{"formula": "SnSiO4", "sg": "Cmmm", "case": "neutral Sn vacancy, under +1% of biaxial strain in the (001) plane ({001} on the underlying tetragonal axes), 24-atom cell", "xc": "RPBE", "remark": "doubtful: the moment doesn't fit the electron count, so bands are partly filled on this k-mesh", "calculated maximum gap around the Fermi energy [eV]": 1.814, "calculated energy gap between occupied and unoccupied states [eV]": 0.000}
{"formula": "Sn₅SiGe₆", "sg": "P31m", "xc": "HSE", "calculated maximum gap around the Fermi energy [eV]": 0.247, "calculated energy gap between occupied and unoccupied states [eV]": 0.247}
{"formula": "rutile GeO₂", "sg": "P4₂/mnm", "case": "neutral O interstitial, 24-atom supercell at -0.5% (001) epitaxial strain", "xc": "GGA-PBEsol", "calculated maximum gap around the Fermi energy [eV]": 1.699, "calculated energy gap between occupied and unoccupied states [eV]": 1.699, "experiment": "undoped GeO2 (rutile, P42/mnm): band gap 4.68 eV (10 K, optical absorption)"}
{"formula": "Ga₂Al₂Se₃S", "sg": "P3m1", "xc": "HSE", "calculated maximum gap around the Fermi energy [eV]": 1.737, "calculated energy gap between occupied and unoccupied states [eV]": 1.737}
{"formula": "CdGa₂Se₄", "sg": "C2", "case": "Si-for-Ga substitution (site 2 of 2), 25% Si-doped, under +1.5% (110) epitaxial strain", "xc": "mBJ", "calculated maximum gap around the Fermi energy [eV]": 2.090, "calculated energy gap between occupied and unoccupied states [eV]": 0.000, "experiment": "undoped CdGa2Se4 (I-4): band gap 2.43 eV"}
{"formula": "luzonite-type Al₀.₂₅Ga₀.₇₅As", "case": "neutral interstitial H, cell size N_atoms = 64", "xc": "r²SCAN", "calculated maximum gap around the Fermi energy [eV]": 1.105, "calculated energy gap between occupied and unoccupied states [eV]": 0.000, "experiment": "Al0.25Ga0.75As (alloy, F-43m): band gap 1.81 eV (film, 300 K, direct, reflectivity)"}
{"formula": "K2MgZnF6", "sg": "I4/mmm", "case": "Cs substituting for K, 1 in 6", "xc": "GGA-PBE", "calculated maximum gap around the Fermi energy [eV]": 5.398, "calculated energy gap between occupied and unoccupied states [eV]": 5.398}
{"formula": "Li2TaNbO6", "sg": "Amm2", "xc": "HSE06@PBE", "calculated maximum gap around the Fermi energy [eV]": 5.351, "calculated energy gap between occupied and unoccupied states [eV]": 5.351}
{"formula": "Cd₃S₂Se", "sg": "Imm2", "xc": "DFT-LDA", "calculated maximum gap around the Fermi energy [eV]": 0.593, "calculated energy gap between occupied and unoccupied states [eV]": 0.593}
{"formula": "Rb₂PtI₆", "sg": "Fm-3m", "case": "Cl-for-I substitution, 1 out of 24", "xc": "GGA-PBEsol", "calculated maximum gap around the Fermi energy [eV]": 0.207, "calculated energy gap between occupied and unoccupied states [eV]": 0.207, "experiment": "undoped Rb2PtI6 (Fm-3m): band gap 1.33 eV (powder)"}
{"formula": "Na2MoO4", "sg": "Fd-3m", "case": "Ta substituting for Mo, 1 in 4", "xc": "HSE03", "calculated maximum gap around the Fermi energy [eV]": 4.679, "calculated energy gap between occupied and unoccupied states [eV]": 0.308, "net spin magnetic moment per cell [μB]": 1, "largest atomic spin magnetic moment [μB]": 0.233, "experiment": "undoped Na2MoO4 (Fd-3m): optical gap 4.57 eV (absorption edge from [F(R)hv]^2 plot, UV-Vis diffuse reflectance)"}
{"formula": "PbCdSSe", "sg": "P3m1", "case": "Tl substituting for Cd, 1 in 9", "xc": "rev-vdW-DF2", "calculated maximum gap around the Fermi energy [eV]": 0.406, "calculated energy gap between occupied and unoccupied states [eV]": 0.000}